compound & space group & case & theory & remark & result & experiment \\
\hline
VTaGe & I4/mmm & - & DFT-PBEsol & - & cell volume per atom 15.8 A^3/atom & - \\
La$_2$Ni$_4$CuSi$_3$ & P$\bar{4}$m2 & - & DFT (r2SCAN) & - & heat of formation -0.65 eV atom⁻¹ & - \\
AgZnCdTlS$_4$ & Ama2 & - & hybrid DFT (HSE06) & - & crystallographic density D$_x$ 5.324 g/cm3; mean NN distance 2.452 Å; unit cell dimension a 8.178 Å; lattice parameter b 8.206 Å; c-axis lattice parameter 11.49 Å & - \\
CaYPTe & R3m & at the lattice parameters of CaLaPTe & SevenNet-0 (machine-learned potential) & - & incompressibility 43 GPa & - \\
RuCo$_2$Ni$_2$Si$_{10}$ & R3m & at 6 GPa & DFT (r2SCAN) & - & unit cell dimension a 3.737 Å; c-axis lattice parameter 47.33 Å; crystallographic density D$_x$ 5.371 g/cm3; mean NN distance 2.274 Å; minimum first-shell distance around Ru 2.359 Å; longest Ru–X distance (X = first-shell neighbor) 2.542 Å & - \\
C$_{40}$H$_{60}$N$_2$O$_6$ & P$\bar{1}$ & at 2 GPa & TM & - & computed lowest direct bandgap 1.224 eV & C40H60N2O6 (P-1): optical gap = 1.91 eV (film, optical absorption) \\
Li$_7$Ga & P$\bar{1}$ & - & DFT-PBEsol & without LO-TO splitting & ω$_{max}$(Γ) 378 1/cm & - \\
CaMnAsH & P4/nmm & at 15 GPa & DFT-PBEsol & - & unit cell dimension a 3.681 Å; c-axis lattice parameter 7.362 Å; crystallographic density D$_x$ 5.690 g/cm3; mean NN distance 2.228 Å; minimum first-shell distance around As 2.338 Å; longest As–X distance (X = first-shell neighbor) 2.338 Å & - \\